Computed values

Task: estimate the DFT (PBEsol) result for the (010) surface of Nb2WVO8 in Cmm2 (3.4 Å film) (remark: not the ground state).
Answer: work function 4.96 eV

In the lab, Ag (Fm-3m) shows a work function of 4.64 eV.
Task: estimate the DFT (r2SCAN) result for a (0001) slab of Ag in R-3m (thickness t = 14.2 Å).
Answer: work function 4.42 eV

As measured, FeSe (P4/nmm) has a work function of 5.05 eV (on the (001) face, by laser photoemission, on a cleaved crystal).
Task: estimate the DFT (LDA) result for a nanosheet of FeSe in P4/nmm (2-layer slab) (remark: doubtful).
Answer: work function 4.19 eV

Q: What does DFT (PBEsol) give for a (11-20) slab of SnInAu in R-3m (thickness t = 9.3 Å)?
A: The work function is 4.25 eV.

Task: estimate the DFT (PBEsol) result for a (010) slab of Mo₃TaN₄ in C2/m (thickness t = 4.3 Å).
Answer: work function 4.03 eV

Measurements on Hf (P63/mmc) find a work function of 3.65 eV (polycrystal, preferred literature value).
Task: estimate the DFT (PBE) result for a (10-10) slab of hcp Hf (thickness t = 10.9 Å).
Answer: work function 4.00 eV

Q: What does DFT (PBE) give for a (110) slab of Zn₂AuV in P4/mmm (thickness t = 7.7 Å)?
A: The work function is 4.44 eV.

Task: estimate the r2SCAN+D4 result for a film, in (100) orientation, of BaSi (ca. 7 Å thick, outermost barium exchanged for lanthanum).
Answer: work function 3.52 eV

Q: What does vdW-DF-cx give for a nanosheet of ZrHf₂Se₄Te₂ in C2/m (1L nanosheet)?
A: The work function is 4.96 eV.

Task: estimate the WC result for a (001) slab of NbTa₂Si₆ in C222 (thickness t = 6.6 Å).
Answer: work function 4.24 eV

Task: estimate the DFT (PBE) result for a nanosheet of WNbS₄ in Cm (1L nanosheet).
Answer: work function 5.94 eV

Task: estimate the DFT (r2SCAN) result for a (10-10) slab of CuScSi in P-62m (thickness t = 21.9 Å).
Answer: work function 3.12 eV

Q: What does DFT (PBE) give for Re substituting for Mo in a sheet of MoS2 (14.3% Re)?
A: The work function is 4.00 eV.

Q: What does DFT (PBEsol) give for a (010) slab of AuLiAsCl in Pmmn (thickness t = 14.3 Å)?
A: The work function is 4.86 eV.

Q: What does DFT (LDA) give for a (11-20) slab of BiMg in P-6m2 (thickness t = 5.5 Å)?
A: The work function is 2.92 eV.

Task: estimate the DFT (PBE) result for a (11-20) slab of Pb₂SSe in R-3m (thickness t = 6.5 Å).
Answer: work function 4.34 eV